DFT results

Q: What does GGA-PBEsol give for trigonal Pb3C2Ge (P3m1)?
A: The formation energy from the elements is 1.19 eV per atom.

Q: What does revPBE+D3 give for rhombohedral BiSb3S6 (R3m)?
A: The formation energy from the elements is -0.37 eV per atom.

Task: estimate the PET-OMat-S (machine-learned potential) result for Ni4GeSi3 (R3).
Answer: formation energy from the elements -0.32 eV per atom

Q: What does r2SCAN+D3(BJ) give for monoclinic Sn4S5Se3 (Cm) (Cm order with 50% unlike pairs) (remark: doubtful: it includes the strain energy of another functional's geometry)?
A: The formation energy from the elements is -0.53 eV per atom.

Task: estimate the rSCAN result for rutile GeO2 (P42/mnm) (remark: doubtful: it includes the strain energy of another functional's geometry).
Answer: formation energy from the elements -1.84 eV per atom
Experimentally, GeO2 (P42/mnm) has a formation enthalpy of -580.1 kJ/mol (298.15 K).

Task: estimate the GGA-PBE result for hexagonal cesium niobium aluminum silicide Cs3NbAl2Si3 (P-62m).
Answer: formation energy from the elements 0.29 eV per atom

Task: estimate the GGA-PBE result for trigonal tin zinc oxide SnZn2O3 (P3m1).
Answer: formation energy from the elements -1.21 eV per atom

Task: estimate the GGA-PBEsol result for tetragonal tin bismuth selenide SnBi2Se4 (I-4m2).
Answer: formation energy from the elements -0.31 eV per atom

Task: estimate the PET-OMat-S (machine-learned potential) result for half-Heusler CdCuSb.
Answer: formation energy from the elements 0.00 eV per atom

Q: What does PET-OMAD-S (machine-learned potential) give for orthorhombic Cu3CS (Pmmm)?
A: The formation energy from the elements is 0.53 eV per atom.

Q: What does PET-OMAD-S (machine-learned potential) give for orthorhombic Cs4Si3Se3 (Fmm2)?
A: The formation energy from the elements is -0.50 eV per atom.

Q: What does MACE-MPA-0 (machine-learned potential) give for ZrNiGe2Si2 (F222)?
A: The formation energy from the elements is -0.16 eV per atom.

Task: estimate the r2SCAN meta-GGA result for β-Sn3N4 (P63/m) (remark: doubtful: it includes the strain energy of another functional's geometry).
Answer: formation energy from the elements 0.21 eV per atom

Q: What does GGA-PBE give for SrMgTi2O6 (P4mm) (remark: doubtful: it includes the strain energy of another functional's geometry)?
A: The formation energy from the elements is -2.91 eV per atom.

Q: What does r2SCAN+rVV10 give for SCl6 (Im-3m)?
A: The formation energy from the elements is -0.07 eV per atom.

Task: estimate the GGA-PBEsol result for monoclinic LaLuSi2O7 (C2).
Answer: formation energy from the elements -3.21 eV per atom

Q: What does MACE-MPA-0 (machine-learned potential) give for monoclinic ZrNbGe2Si2 (C2)?
A: The formation energy from the elements is -0.46 eV per atom.

Q: What does SevenNet-0 (machine-learned potential) give for monoclinic Bi4SbO4I (C2/m)?
A: The formation energy from the elements is -0.84 eV per atom.

Task: estimate the GGA-PBEsol result for CuGeSeTe (P4/mmm).
Answer: formation energy from the elements -0.06 eV per atom

Q: What does GGA-PBEsol give for orthorhombic intermetallic WCo3 (Pmmm) (spins ferromagnetic)?
A: The formation energy from the elements is 0.04 eV per atom.

Q: What does rev-vdW-DF2 give for orthorhombic SnGeS2 (Pmc21)?
A: The formation energy from the elements is -0.49 eV per atom.

Q: What does r2SCAN meta-GGA give for LaMnSbO (P4/nmm) (remark: not the ground state; doubtful: it includes the strain energy of another functional's geometry)?
A: The formation energy from the elements is -1.97 eV per atom.

Q: What does r2SCAN meta-GGA give for HfO2 (Pca21) (remark: doubtful: it includes the strain energy of another functional's geometry)?
A: The formation energy from the elements is -3.78 eV per atom.
In the lab, HfO2 (monoclinic, P21/c) shows a formation enthalpy of -1144.7 kJ/mol (298 K).

Task: estimate the DFT-LDA result for hexagonal Mo2SeTe3 (P-6m2) (remark: doubtful: it includes the strain energy of another functional's geometry).
Answer: formation energy from the elements -0.37 eV per atom